| Formula | Space group | System | Functional | Remark | Result | experiment |
|---|---|---|---|---|---|---|
| cobalt chloride (CoCl<sub>2</sub>) | P-3m1 | sheet, 1L | rev-vdW-DF2 | - | net magnetic moment μ 1.00 μB per atom | - |
| Ga3AlN4 | Cm | - | MACE-MPA-0+D3(BJ) (machine-learned potential) | - | ΔH<sub>f</sub> -0.86 eV atom⁻¹ | - |
| AlB2-type HfB2 | P6/mmm | Mg substituting for Hf, 25% Mg | rSCAN | - | DOS within ~0.4 eV of E<sub>F</sub> 0.136 states/eV per atom | - |
| Ni-Fe compound NiFe | P-6m2 | (11-20) facet, thickness t = 5.0 Å | DFT-PBE | - | vacuum work function 4.26 eV | - |
| Mg3Li2Au | P-3m1 | - | DFT-PBEsol | - | DOS within ~0.2 eV of E<sub>F</sub> 0.340 states/eV per atom | - |
| zinc blende GaN | F-43m | - | DFT-PBEsol | - | lattice constant a 4.498 angstrom | a = 4.5 Å (zincblende, 298 K) |
| KAg<sub>2</sub>PS<sub>4</sub> | I-42m | Mg incorporated on the Ag sublattice (MgAg), 25% Mg-doped | r²SCAN+D3(BJ) | - | calculated largest E<sub>g</sub> near the Fermi energy 1.573 eV; calculated electronic gap between occupied and empty levels 0.000 eV | undoped KAg2PS4 (I-42m): optical gap 2.92 eV (at an unstated temperature, from a Tauc plot) |
| orthorhombic MgGeN<sub>2</sub>(100) surface | - | thickness t = 13.7 Å | WC | doubtful: it includes the strain energy of another functional's geometry | specific surface energy 1.90 J m⁻² | - |
| In<sub>3</sub>PAs<sub>2</sub>(100) surface | I-4m2 | thickness t = 8.5 Å | revTPSS | - | ionization energy 4.99 eV | - |
| Mn | Fm-3m | - | DFT (LDA) | doubtful | DOS within ~0.4 eV of E<sub>F</sub> 1.512 states/eV per atom | - |
| ordered Mg<sub>0.5</sub>Cd<sub>0.25</sub>Zn<sub>0.25</sub>O | Cm | - | DFT-PBE | - | G<sub>H</sub> 35.64 GPa; Young's modulus (Voigt–Reuss–Hill average) 96.47 GPa; Poisson's ratio (Hill) 0.353; longitudinal sound velocity v<sub>l</sub> (polycrystalline) 5.898 km/s; v<sub>t</sub> (polycrystal) 2.808 km/s | - |
| Ni3PtGeSi3 | Pm | - | DFT-PBE | - | theoretical density 8.166 g/cm3; average nearest-neighbor distance 2.345 angstrom; lattice constant a 5.328 angstrom; length of lattice vector b 3.457 angstrom; cell parameter along the c axis 5.830 angstrom; β angle of the conventional unit cell 90.11 deg | - |